Calculated properties

With PBEsol, we obtain for tetragonal Cu2ZnSnS4 (I-42m) (under +0.75% shear between [110] and [001]) a strain energy Es of 0.138 meV/atom and a σ_shear of 0.315 GPa.

Calculations on rhombohedral Lu2O3 (R-3) with AM05 yield an average volume per atom of 13.9 Å3/atom. In experiments on Lu2O3 (I213), the volume is 13.94 Å³/atom (diffraction).

Calculations on tetragonal TiO2 (P42/mnm) (cell parameters taken from SnO2) with HSE06 yield a calculated smallest direct gap of 2.804 eV. Experimentally, unstrained TiO2 (rutile, P42/mnm) has a smallest direct gap of 3.2 eV.

With PET-OMat-S (machine-learned potential), we obtain for trigonal Al2GaNAs2 (P3m1) an E_f of -0.28 eV atom⁻¹.

Calculations on a nanosheet of ordered SnS0.5Se1.5 with LDA yield a harmonic average of the effective mass of holes over crystal directions of 0.364 m0.

Calculations on trigonal ordered Ga0.5Al0.5N (P3m1) (P3m1 site ordering, fraction of unlike pairs = 17%) with PBE0@PBE yield a calculated bandgap of 4.38 eV.

With PBEsol, we obtain for TiSiO4 (F-43m) (at 6 GPa) a lowest zone-center optical phonon frequency (negative if imaginary) of -135.1 1/cm, a ⟨ε∞⟩ of 2.569, a polarization-averaged long-wavelength refractive index of 1.603 and a ne − no of 0.000.

Calculations on cubic SrSnO3 (Pm-3m) with r2SCAN (remark: doubtful: it includes the strain energy of another functional's geometry) yield an E_f of -2.51 eV atom⁻¹.

With PBEsol, we obtain for orthorhombic ordered Nb0.5Ta0.5Si (Immm) a D_calc of 8.911 g/cm³, a mean nearest-neighbour (NN) spacing of 2.580 Å, an a-axis lattice constant of 3.535 Å, a unit cell dimension b of 4.628 Å, a c lattice constant of 7.519 Å and a ⟨d⟩ from the Nb site to its 12 NNs of 2.824 Å.

With rev-vdW-DF2, we obtain for orthorhombic Sn2PI (Pmc21) a density of states at the Fermi level of 0.246 states/eV per atom.

Calculations on orthorhombic Sr2RuO2S2 (Imm2) with PBEsol yield a density of states within about 0.2 eV of the Fermi energy of 0.434 states/eV per atom.

With PBEsol, we obtain for orthorhombic ordered TiSi0.5Ge0.5 (Pmmm) (under biaxial strain of +1.5% in the (001) plane) an average volume per atom of 15.0 Å3/atom.

Calculations on orthorhombic TiMo (Cmmm) (+3% axial strain in the [001] direction) with LDA yield an average volume per atom of 15.1 Å3/atom.

With r2SCAN, we obtain for CoZnO2 (Cm) (-2.25% biaxial strain in the (001) plane) a net magnetic moment μ of 0.00 μB/atom.

Calculations on cubic Cs2SnI6 (Fm-3m) (under biaxial strain of +1.5% in the (001) plane) with PET-MAD-S 1.6 (machine-learned potential) yield an average volume per atom of 45.4 Å3/atom. Experiment gives unstrained Cs2SnI6 (Fm-3m) a volume of 43.67 Å³/atom (293 K, diffraction).

With r2SCAN+SOC, we obtain for gray tin (Sn) an average volume per atom of 35.4 Å3/atom. Experimentally, it has a volume of 34.19 Å³/atom (diffraction).

Calculations on hexagonal NbP (P-6m2) (under biaxial strain of -0.75% in the (10-10) plane) with optB88-vdW yield a lowest zone-center optical phonon frequency (negative if imaginary) of 325.0 1/cm.

With PBE, we obtain for trigonal ordered CuIn0.5Al0.5S2 (P-3m1) a bulk modulus K of 66 GPa.

With PBE0, we obtain for stannite Cu2ZnSnSe4 (at 2 GPa) a calculated bandgap of 1.34 eV. As measured, Cu2ZnSnSe4 (I-4) at ambient pressure has a band gap of 1.05 eV (single crystal, electrolyte electroreflectance).

With PBEsol, we obtain for cubic Fe3Ag (Pm-3m) an a-axis lattice constant of 3.694 Å, a D_calc of 9.071 g/cm³ and a mean nearest-neighbour (NN) spacing of 2.612 Å.

Calculations on MnNiTi2O6 (R3) (+3.38% shear strain between [11-20] and [0001]) with mBJ yield a net magnetic moment μ of 0.30 μB/atom.

With PBEsol, we obtain for In4Te2SeS (I-4m2) an average volume per atom of 26.4 Å3/atom.

With PBEsol, we obtain for MnSe2 (Pa-3) (+3% biaxial strain in the (001) plane, other dimensions held) (remark: not the ground state; doubtful) a strain energy Es of 28.05 meV/atom.

Calculations on rhombohedral GeSb2SeTe3 (R3m) with rev-vdW-DF2 yield an E_f of -0.02 eV atom⁻¹.